{"formula": "MgCd₂Se₃", "sg": "P2₁, monoclinic", "xc": "DFT (r2SCAN)", "shortest Cd–X distance (X in the first shell) [Å]": 2.652, "longest Cd–X distance (X = first-shell neighbor) [Å]": 2.662}
{"formula": "CrMnAl24", "sg": "C2/m", "xc": "DFT-PBE", "net magnetic moment μ [μB/atom]": 0.00}
{"formula": "B₄AsPN₂", "sg": "P4̄2m, tetragonal", "xc": "DFT-PBEsol", "remark": "without LO-TO splitting", "highest optical phonon frequency at Γ [cm^-1]": 964}
{"formula": "Ga₅AlN₅P", "sg": "P3m1, trigonal", "case": "(0001) biaxial strain, ε∥ = +4.5%, ε⊥ = 0", "xc": "PBE+D3", "density of electronic states g(E) within roughly 0.4 eV on either side of the Fermi level [states/eV per atom]": 0.043, "strain energy [meV atom⁻¹]": 52.98, "⟨σ∥⟩ (tension positive) [GPa]": 13.23}
{"formula": "MgZnTi₂O₆", "sg": "C2/c, monoclinic", "xc": "DFT (r2SCAN)", "density ρ [g/cm3]": 3.808, "mean nearest-neighbour distance [Å]": 1.855, "lattice constant a [Å]": 9.402, "lattice constant b [Å]": 10.01, "cell length c [Å]": 5.679, "lattice angle β of the conventional cell [°]": 113.3}
{"formula": "CuAu-I ordered InGaAs2", "sg": "P-4m2", "xc": "PET-OMAD-S (machine-learned potential)", "cell volume per atom [Å^3/atom]": 25.4}
{"formula": "In₂Ga₃AlAs₆", "sg": "Cm, monoclinic", "case": "-2% strain applied along the [100] axis", "xc": "DFT-PBEsol", "longest As–X distance (X = first-shell neighbor) [Å]": 2.604, "mean transverse normal strain [%]": 0.475}
{"formula": "LaYRu4As4", "sg": "C2/m", "xc": "DFT-PBE", "As-site bond length averaged over the 5 nearest neighbours [Å]": 2.495}
{"formula": "WMoS₂Se₂", "sg": "P3̄m1, trigonal", "case": "-1% strain applied along the [11̄00] axis", "xc": "GFN1-xTB (tight binding)", "remark": "doubtful: it relaxed to a cell whose proportions differ from the given one's by over 8%", "hole effective mass (harmonic mean over directions) [m₀]": 0.949, "strain energy [meV atom⁻¹]": 0.919, "axial stress under uniaxial loading (tensile positive) [GPa]": -1.626}
{"formula": "MoSTe", "sg": "R3m, rhombohedral", "xc": "PBE+D3(BJ)", "elastic constant C33 [GPa]": 68.70, "elastic constant C44 [GPa]": 23.66, "VRH Poisson's ratio": 0.223}
{"formula": "LaYGa₂O₆", "sg": "R32, rhombohedral", "xc": "DFT-PBEsol", "remark": "doubtful", "hole effective mass (harmonic mean over directions) [m₀]": 1.687}
{"formula": "Ga₅AlAs₅Sb", "sg": "P3m1, trigonal", "xc": "DFT-PBE", "cell volume per atom [Å^3/atom]": 24.9}
{"formula": "3R-gallium(II) selenide", "case": "+3% (0001) biaxial strain", "experimental value": "unstrained GaSe (R3m): band gap = 2.0 eV", "xc": "PBE+D3(BJ)", "remark": "doubtful: the gap is so narrow that the bands may be crossed or inverted", "calculated band gap [eV]": 0.13}
{"formula": "B2 tin(II) telluride", "experimental value": "SnTe (Fm-3m): Debye temperature = 184 K (from elastic constants, ultrasonic pulse echo)", "xc": "PET-OMAD-S (machine-learned potential)", "Debye temperature derived from elastic moduli [K]": 121.7}
{"formula": "LaScO3", "sg": "I4/mcm", "xc": "BLYP", "electron band mass [m₀]": 1.03}
{"formula": "Sb2S3", "case": "sheet", "xc": "DFT-PBEsol", "IP [eV]": 5.37}